First-principles data

When LiRaCl3 (space group R-3c) is calculated with PBEsol, the density is 4.82 g/cm3.

We ran r²SCAN on V3CAs (space group Cmcm) and found that its magnetization M is 0.00 μ_B/atom.

We ran r²SCAN on Y2AlNbO7 (space group Cm) and found that its magnetization M is 0.00 μ_B/atom.

We ran r²SCAN+rVV10 on MgRuGe (space group I4mm) and found that its E_f is -0.33 eV per atom.

We ran an independent-particle absorption spectrum (r²SCAN, shifted to HSE06's gap) on CaZnBeN2 (space group Fmmm) and found that its ion-clamped dielectric constant within the independent-particle approximation (IPA) is 5.13, its ν_d is 16.0, its polarization anisotropy of the absorption onset is 0.63 eV and its theoretical absorption onset relative to the band gap is 0.33 eV.

When the (001) surface of SrPd2Si2 (space group P4/nmm) is calculated with PET-MAD, on structures that it relaxed and DFT didn't (remark: on the second side of (001), nearest to Pd), the dissociative adsorption barrier of gas-phase H2 (MLIP, on MLIP-relaxed structures) is 0.14 eV, the energy of the H2 dissociation transition state, optimised and evaluated with a machine-learned interatomic potential is 0.14 eV and the co-adsorption energy of neighbouring H2 fragments from a machine-learning interatomic potential at its own optimised geometries is -0.49 eV.

When LaBiO2Se (space group Cmcm) is calculated with r²SCAN+rVV10, the magnetization M is 0.00 μ_B/atom.

We ran r²SCAN on NaLi2Sb (space group Imm2) and found that its E_f is -0.66 eV per atom.

We ran r²SCAN on NbO2(ClO2) (space group Pc) and found that its ε_∞ is 4.45.

When wolframite-type MgMoO4 is calculated with r²SCAN+rVV10, the theoretical bandgap is 2.90 eV. When MgMoO4 (C2/m) is measured, the optical gap is 4.97 eV (the energy at which the edge's Urbach tails converge, from 100 to 500 K, by optical absorption, on a single crystal).

We ran r²SCAN on Li3Ge (space group P63/mmc) and found that its V/N is 17.0 A^3/atom.

We ran PBEsol on Y2InH2 (space group I4/mmm) and found that its ρ(300 K) is 22.2 micro-ohm cm.

We ran derived from HSE06 and from r²SCAN's bands fitted to HSE06's (with spin-orbit coupling) on Li4MgSeS2 (space group R3m) (temperature: 300, bands: hse06, carriers: holes, doping: 19) and found that its theoretical band gap with SOC is 4.05 eV.

When Rb2AlH5 (space group P4/mmm) is calculated with at 0 K, the Pockels tensor, the maximum clamped Pockels coefficient r^S is 0.00 pm/V, the constant-strain n³r normalised by the permittivity along the field for the most favourable direction is 0.00 pm/V and the maximum clamped electro-optic figure of merit n³r is 0.00 pm/V.

When LuAuAl (space group Pnma) is calculated with r²SCAN, the magnetization M is 0.00 μ_B/atom.

When PdSe (space group P42/m) is calculated with r²SCAN, the mean screening shift of the Pd 3d5/2 core level is 0.98 eV.